## ordered Pd2Ag2Al0.5Ga0.5 (space group Cmmm)
LDA results
remark: doubtful: it includes the strain energy of another functional's geometry
energy relative to the composition-weighted average of Pd2Ag2Al and Pd2Ag2Ga in their I4/mmm forms: -1.357 meV per atom

## TiPt4Al3 (space group I4/mmm)
r2SCAN+SOC results
formation energy from the elements: -0.97 eV atom⁻¹

## La2YAlN (space group P4/mmm)
vdW-DF-cx results
near-Fermi-level density of states (DOS, window half-width ≈ 0.4 eV): 0.558 states/eV per atom
maximum phonon frequency at Γ (simulation cell): 379.3 cm^-1

## CaZn (space group P4/mmm), on the lattice of EuZn
HSE06 results
theoretical E_gap: 0.00 eV

## LiAlSe2 (space group I-42d)
PBEsol results
total (electronic + ionic) dielectric constant: 7.5

## CaCu2Al (space group P6_3/mmc)
r2SCAN+D3(BJ)-ATM results
formation energy from the elements: -0.26 eV atom⁻¹

## ordered Sn0.6Si0.4 (space group Imm2), +0.5% uniaxial strain along [010]
HSE06 results
energy difference ΔE with respect to the unstrained lattice: 0.217 meV per atom
uniaxial stress (tension positive): 0.490 GPa

## La2SnN (space group R-3m)
LDA results
volume per atom: 23.8 Å3/atom

## La2ZnCu3 (space group Pmm2)
r²SCAN results
near-Fermi-level density of states (DOS, window half-width ≈ 0.2 eV): 0.639 states/eV per atom
ħω_p (directional average): 4.586 eV
ρ0λ averaged over transport directions: 13.86 10⁻¹⁶ Ω m²

## Li2H6PtO6 (space group P-3), -2.25% biaxial strain in the (0001) plane
MACE-MPA-0+D3(BJ) (machine-learned potential) results
lowest zone-center optical phonon frequency (negative if imaginary): 198.1 cm^-1

## YPd6Al (space group P4/mmm)
r²SCAN results
theoretical E_gap: 0.00 eV

## Al2AsPSe8 (space group C2)
r2SCAN+D3(BJ) results
remark: doubtful: it relaxed to a cell whose proportions differ from the given one's by over 8%
electron effective mass m*: 0.78 m_e

## Al2NP (space group Pmc2_1)
PET-OMAD-S (machine-learned potential) results
Hill shear modulus: 63.15 GPa
modulus of elasticity (Hill average): 162.0 GPa
Poisson's ratio (Voigt–Reuss–Hill average): 0.283
Vickers hardness HV from an empirical formula: 9.535 GPa
vL (polycrystal): 8.646 km/s
transverse sound velocity vt of the polycrystalline aggregate: 4.758 km/s

## TaZn3 (space group P4/mmm)
PBEsol results
lowest zone-center optical phonon frequency (negative if imaginary): 104.9 cm^-1
e-ph resistivity at 300 K (I ∥ ab): 9.135 micro-ohm cm
c-axis electron-phonon resistivity at 300 K: 25.80 micro-ohm cm
total EPC strength λ: 0.268
electronic mean free path at T = 300 K: 14.87 nm

## lonsdaleite-type Sn, -1% biaxial strain in the (0001) plane
vdW-DF2 results
volume per atom: 39.8 Å3/atom
observed: unstrained Sn (I41/amd): volume 27.05 Å³/atom (diffraction)

## ZrNbGe2Sb2 (space group P4mm), -3% biaxial strain in the (001) plane
r²SCAN results
volume per atom: 19.3 Å3/atom

## RbLi2YCl6 (space group R-3)
PBEsol results
remark: doubtful
electron effective mass m*: 2.00 m_e

## MnPd5 (space group P-62m)
LDA (VWN) results
remark: not the ground state
near-Fermi-level density of states (DOS, window half-width ≈ 0.2 eV): 1.371 states/eV per atom
spin polarization around the Fermi energy: 25.20 %
maximum atom-resolved spin moment: 3.782 μ_B

## GeO2 (space group Pna2_1)
r²SCAN results
remark: without LO-TO splitting
maximum zone-center phonon frequency (no LO-TO splitting): 951 cm^-1
observed: GeO2 (rutile-type, P42/mnm): highest zone-centre phonon 873 cm⁻¹ (300 K, micro-Raman spectroscopy)

## PtCo2 (space group Cmcm)
r2SCAN+rVV10 results
volume per atom: 12.4 Å3/atom

## LaCoCd5 (space group P4/mmm)
PBEsol+SOC results
near-Fermi-level density of states (DOS, window half-width ≈ 0.2 eV): 0.999 states/eV per atom
maximum atom-resolved spin moment: 1.089 μ_B
maximum magnitude of the site-projected orbital moment: 0.112 μ_B

## SrNbP2O8 (space group C2/m)
SevenNet-0 (machine-learned potential) results
Hill shear modulus: 30.40 GPa
modulus of elasticity (Hill average): 77.12 GPa
Poisson's ratio (Voigt–Reuss–Hill average): 0.269
vL (polycrystal): 5.147 km/s
transverse sound velocity vt of the polycrystalline aggregate: 2.895 km/s
Debye temperature from elastic wave velocities: 396.6 K

## In4P2AsSb (space group P3m1)
PET-OMat-S (machine-learned potential) results
volume per atom: 29.7 Å3/atom

## ordered W0.5Mo0.5Se2 (space group Cm), at 4 GPa
r2SCAN+D3(BJ) results
remark: without LO-TO splitting
maximum zone-center phonon frequency (no LO-TO splitting): 349 cm^-1